First-principles data

Task: estimate the DFT-HSE06 result for ordered Sr0.75Ca0.25Te in Cmmm.
Answer: volume 36.2 Å³ per atom

Q: What does r2SCAN+D3(BJ) give for MoMgN2 in P63/mmc (+1.5% biaxial strain parallel to (10-10))?
A: The volume is 9.8 Å³ per atom.
In the lab, unstrained MoMgN2 (P63/mmc) shows a volume of 9.68 Å³/atom (298 K, diffraction).

Q: What does DFT (LDA) give for C49 zirconium disilicide?
A: The volume is 16.1 Å³ per atom.
As measured, it has a volume of 16.71 Å³/atom (diffraction).

Q: What does M11-L give for Rb2CaMgF6 in Fm-3m (at 3 GPa)?
A: The calculated smallest direct gap is 7.976 eV.

Task: estimate the DFT-PBEsol result for SrCa3S4 in R-3m (remark: without LO-TO splitting).
Answer: highest zone-center phonon 322 cm⁻¹

Q: What does MACE-MPA-0 (machine-learned potential) give for OsMn2Si in Pmmm (-1.2% biaxial strain parallel to (100))?
A: The volume is 12.0 Å³ per atom.

Q: What does r2SCAN+D3(BJ)+SOC give for ordered Hg0.25Cd0.75O in Pmmm (-1.5% axial strain in the [010] direction)?
A: The calculated band gap is 0.00 eV.

Task: estimate the CAM-B3LYP result for delta-TaNO.
Answer: calculated band gap 5.46 eV
When TaNO (P21/c) is measured, the band gap is 2.5 eV (approximate value).

Task: estimate the PET-OMAD-S (machine-learned potential) result for CdMgGe2P4 in I-4.
Answer: volume 22.0 Å³ per atom

Task: estimate the DFT-HSE06 result for scandium monogermanide (ScGe) in Cmcm.
Answer: density of states within about 0.2 eV of the Fermi level 0.386 states/eV per atom and mean Fermi velocity 5.913 10⁵ m/s

Task: estimate the DFT-HSE06 result for ZnCd3S3Te in P3m1 (-1.5% biaxial strain parallel to (0001)).
Answer: calculated smallest direct gap 0.540 eV

Q: What does SevenNet-l3i5+D3(BJ) (machine-learned potential) give for CsGaSbH in P3m1?
A: The lowest optical phonon at the zone centre (negative if imaginary) is 57.11 cm⁻¹.

Task: estimate the DFT-r2SCAN result for Al2Ta3Si4 in C2.
Answer: formation energy -0.41 eV per atom

Q: What does rVV10 give for Sn2MoSiO6 in R3?
A: The volume is 15.2 Å³ per atom.

Q: What does DFT-PBEsol give for RuAl2 in Cmcm (remark: without LO-TO splitting)?
A: The highest zone-center phonon is 459 cm⁻¹.

Q: What does DFT-PBEsol give for ordered Ca0.8Ba0.2Te in I4/mmm?
A: The lowest optical phonon at the zone centre (negative if imaginary) is 30.17 cm⁻¹.